Computed values

With r2SCAN meta-GGA, we obtain for IrWB$_{4}$ (No. 187) a volume of 9.4 Å³ per atom.
With r2SCAN+U, we obtain for Bi2FeGaO6 (P21/c) a volume of 11.9 Å³ per atom.
With r2SCAN+rVV10, we obtain for C9H7FO2S (P-1) a volume of 10.2 Å³ per atom. Measurements on it find a volume of 11.14 Å³/atom (293 K, diffraction).
Calculations on TlTe (I4/mcm) with r2SCAN+rVV10 yield a volume of 32.6 Å³ per atom. Experimentally, it has a volume of 32.37 Å³/atom (diffraction).
Calculations on Ra2AgIO6 (Fm-3m) with r2SCAN meta-GGA yield a volume of 15.8 Å³ per atom.
Calculations on Y4Cu6MnS10 (P-1) with r2SCAN meta-GGA yield a volume of 17.9 Å³ per atom.
Calculations on Pb$_{4}$AuK$_{3}$ (No. 59) with r2SCAN meta-GGA yield a volume of 38.1 Å³ per atom.
Calculations on Rb2Ag2HfSe4 (C222) with r2SCAN+rVV10 yield a volume of 29.3 Å³ per atom.
With r2SCAN meta-GGA, we obtain for Cs3Mg2HgF9 (P-3m1) a volume of 15.9 Å³ per atom.
With r2SCAN meta-GGA, we obtain for Ti2Nb2Rh (I4/mmm) a volume of 16.3 Å³ per atom.
Calculations on Al$_{3}$La$_{2}$ (No. 43) with r2SCAN meta-GGA yield a volume of 25.9 Å³ per atom.
Calculations on Zn$_{3}$Au$_{9}$La$_{2}$ (No. 21) with r2SCAN meta-GGA yield a volume of 19.3 Å³ per atom.